Calculations on Sc3GaN4 (space group Cmmm) (biaxially strained by -1.5% in the (010) plane, cell otherwise fixed) with GGA-PBEsol yield an E(ε) − E(0) of 8.785 meV per atom and a half-trace of the in-plane stress tensor (compression negative) of -8.684 GPa. Calculations on CaNiAsN (space group P4/nmm) with HSE03 yield a mean atomic volume of 14.7 Å³/atom. Calculations on ScAgTe2 (space group R3m) with r²SCAN yield a formation energy per atom of -0.94 eV per atom. With r2SCAN-L, we obtain for Sn2GeSi9 (space group P3m1) (-1.2% uniaxial strain parallel to [0001]) a mean atomic volume of 22.2 Å³/atom. Calculations on WAs2 (space group C2/m) with r²SCAN (remark: without LO-TO splitting) yield a highest optical phonon frequency at Γ of 292 cm-1. With PBEsol+D3(BJ), we obtain for cubic BP (shear strain of +4.5% between the [110] and [001] directions) an E(ε) − E(0) of 13.88 meV per atom and a stress in shear of 8.739 GPa. Calculations on TiTe2 (space group P63mc) ((0001)-plane biaxial strain: +4.5%) with rVV10 yield a softest optical mode frequency at q = 0 (negative if unstable) of 18.03 cm-1. As measured, ZrO2 (P42/nmc) at ambient pressure has a volume of 11.13 Å³/atom (diffraction). With DFT-LDA, we obtain for ZrO2 (space group P42/nmc) (at 10 gigapascals) a mean atomic volume of 10.2 Å³/atom. Calculations on PbSi3Ge4 (space group R3m) ((0001)-plane biaxial strain: -2.25%) with v2-sregTM yield a density of states within about 0.2 eV of the Fermi energy of 0.176 states/eV per atom. With rev-vdW-DF2, we obtain for GaAsSiTe (space group P3m1) a softest optical mode frequency at q = 0 (negative if unstable) of 56.28 cm-1. With rev-vdW-DF2, we obtain for BaYSe2F (space group P4/mmm) a reciprocal of the direction-averaged inverse hole effective mass of 0.406 m_e. With WC, we obtain for KSr2AsO (space group P4/mmm) (remark: without LO-TO splitting) a highest optical phonon frequency at Γ of 404 cm-1.